First-principles data

| Formula | Symmetry | Case | Method | Remark | Result | measured |
|---|---|---|---|---|---|---|
| ThCr2Si2-type BaRu₂As₂ | - | - | HSE06 | - | calculated band-gap energy 0.00 eV | band gap 0 eV (metallic, no gap) |
| Pb₂MgSn₃Se₆ | C2/m, monoclinic | - | MACE-MPA-0 (machine-learned potential) | - | lowest optical-branch frequency at the BZ center (negative for an imaginary mode) -37.57 cm⁻¹ | - |
| InAl4P4As | R3m | +1% uniaxial strain along [1-100] | PBEsol | - | total energy per atom referenced to zero strain 0.750 meV atom⁻¹; uniaxial stress (+ tensile, − compressive) 1.104 GPa | - |
| KLi₂AsS₄ | I4̄2m, tetragonal | - | LDA | - | hole conductivity effective mass (directional harmonic mean) 1.355 m_0; shear modulus (VRH average) 17.75 GPa; Young's modulus (Voigt–Reuss–Hill average) 45.39 GPa; elastic stiffness c11 66.39 GPa; elastic stiffness c12 31.46 GPa; elastic stiffness c13 21.98 GPa | - |
| Pb3SSe2 | C2/m | - | PET-OMat-S (machine-learned potential) | - | V/N 29.0 Å³/atom | - |
| Ta₃Pd | Pm3̄n, cubic | - | r²SCAN | - | V/N 17.3 Å³/atom | - |
| TlVBr₆ | C2/m, monoclinic | - | rev-vdW-DF2 | - | formation energy -0.96 eV atom⁻¹ | - |
| Hf₂Ir | I4/mcm, tetragonal | - | vdW-DF3-opt1 | - | near-Fermi-level density of states (DOS, window half-width ≈ 0.2 eV) 0.918 states/eV per atom | - |
| PtNiSi | F4̄3m, cubic | on the lattice of PtPdSi | MS-PBEl | - | calculated band-gap energy 0.00 eV | unstrained PtNiSi (P-62m): band gap 0 eV (metallic, no gap) |
| HfSiC2 | P63mc | at 2.5 GPa | TASK | - | calculated direct gap Eg,dir 1.738 eV | - |
| MgIn₂Se₄ | I4̄2m, tetragonal | - | HISS | without LO-TO splitting | ω_max(Γ) 286 cm⁻¹ | - |
| Ca2Os2Ge2C | C2/m | +3.6% shear strain between [010] and [001] | HISS | without LO-TO splitting | ω_max(Γ) 923 cm⁻¹ | - |